NaCl-type AgF / PBEsol / volume per atom: 14.5 Å3/atom; vs experiment: volume 14.89 Å³/atom (diffraction)